Simulation summary

HSE run on Fe3Ir2Pt4Ni3 [P2/m] finished: net spin moment = 1.4 μB/atom
vdW-DF2 run on C2Cr2N3Ti3 [I4mm], under 4 GPa pressure finished: D(E) averaged from about 0.2 eV below to about 0.2 eV above E_F = 0.419 states/eV per atom, DOS spin polarization near E_F = 11.01 %, maximum site-projected spin moment = 2.519 μ_B
PET-MAD-S 1.6 (machine-learned potential) run on C5HfMoSi3 [P3m1] finished: stiffness matrix element C44 = 66.62 GPa, VRH Poisson's ratio = 0.289, longitudinal sound velocity v_l (polycrystalline) = 7.587 km s⁻¹, transverse sound velocity v_t of the polycrystalline aggregate = 4.133 km s⁻¹, Debye characteristic temperature from elastic data = 600.6 K
PET-MAD-S 1.6 (machine-learned potential) run on Au3Ca4Sb [I4/mmm] finished: mean atomic volume = 25 Å³ per atom
GGA-PBEsol run on BaO6PtTe [P312] finished: VRH shear modulus G = 39.04 GPa, aggregate Young's modulus Y (VRH) = 103.8 GPa, stiffness matrix element C11 = 194.0 GPa, stiffness matrix element C12 = 107.5 GPa, stiffness matrix element C13 = 60.67 GPa
SevenNet-l3i5 (machine-learned potential) run on Al2Mo5Ti [P-4m2] finished: VRH shear modulus G = 74.36 GPa, aggregate Young's modulus Y (VRH) = 201.0 GPa, stiffness matrix element C11 = 348.2 GPa, stiffness matrix element C12 = 188.7 GPa, stiffness matrix element C13 = 155.3 GPa, stiffness matrix element C33 = 341.9 GPa
MACE-MPA-0 (machine-learned potential) run on C40 tantalum disilicide [P6422], uniaxial [11-20] strain of +2% finished: elastic strain energy = 7.156 meV/atom, uniaxial stress σ (positive in tension) = 7.863 GPa
PET-OMat-S (machine-learned potential) run on Fe7Co2Al3 [C2/m] finished: bulk modulus B_0 = 166 GPa
GGA-PBEsol run on Fe5Ir [C2/m] (remark: doubtful) finished: D(E) averaged from about 0.2 eV below to about 0.2 eV above E_F = 1.501 states/eV per atom
GGA-PBEsol run on AuGaTe2 [R-3m] finished: mean atomic volume = 24 Å³ per atom
MACE-MPA-0 (machine-learned potential) run on Al3Ni2Ru [P-3m1], +1.5% biaxial strain in (11-20), no Poisson relaxation finished: elastic strain energy = 6.990 meV/atom, mean biaxial stress (tension positive) = 5.653 GPa
MS-B86bl run on CoGeRhSc [F-43m], under 15 GPa pressure finished: mean atomic volume = 13 Å³ per atom
PET-OMat-S+D3(BJ) (machine-learned potential) run on BeHgSe4Zn2 [R3m], uniaxial [0001] strain of +3% finished: elastic strain energy = 6.398 meV/atom, uniaxial stress σ (positive in tension) = 3.041 GPa
r²SCANh run on β-MgMoO4 [C2/m], +3% uniaxial strain along [100] finished: calculated E_g (direct) = 5.063 eV; vs measured: MgMoO4 (C2/m): optical gap 4.97 eV (the energy at which the edge's Urbach tails converge, from 100 to 500 K, by optical absorption, on a single crystal)
LDA run on MoO6Pb3 [C2/m] finished: calculated E_g = 0.9 eV
GGA-PBEsol run on Nb2Cu [P63/mmc] finished: mean atomic volume = 16 Å³ per atom
r²SCAN+rVV10 run on B6ScTi2 [P6/mmm] finished: calculated E_g = 0.0 eV
GGA-PBEsol run on Co6NiSi2Ti2 [P3m1] finished: enthalpy of formation = -0.4 eV/atom
GGA-PBEsol run on Mn4NbTi3 [Fmmm] finished: mean atomic volume = 13 Å³ per atom
vdW-DF-C09 run on Ti2TaIr [Ama2] finished: D(E) averaged from about 0.2 eV below to about 0.2 eV above E_F = 1.013 states/eV per atom
r²SCAN run on scheelite-type CaMoO4 [I41/a], +0.8% biaxial strain in the (100) plane finished: m_h* (harmonic average over directions) = 2.155 m0, elastic strain energy = 0.536 meV/atom, mean biaxial stress (tension positive) = 1.076 GPa
rMS-RPBEl run on In3Ir4Sn3 [P2/m] finished: D(E) averaged from about 0.2 eV below to about 0.2 eV above E_F = 0.376 states/eV per atom
TASK run on CuMnO2 [P-1] finished: maximum site-projected spin moment = 3.852 μ_B; vs measured: ordered moment 3.03 μB (triclinic low-temperature crednerite (C-1 setting), for Mn, 4 K, neutron powder diffraction)
r²SCAN run on AlCu3Te4 [I-42m] finished: a-axis length = 5.909 Å, cell parameter along the c axis = 11.99 Å, ρ = 5.777 g/cm3, average distance from each atom to its closest neighbor = 2.559 Å, d_min(Te–first shell) = 2.547 Å, maximum first-shell bond length around tellurium = 2.633 Å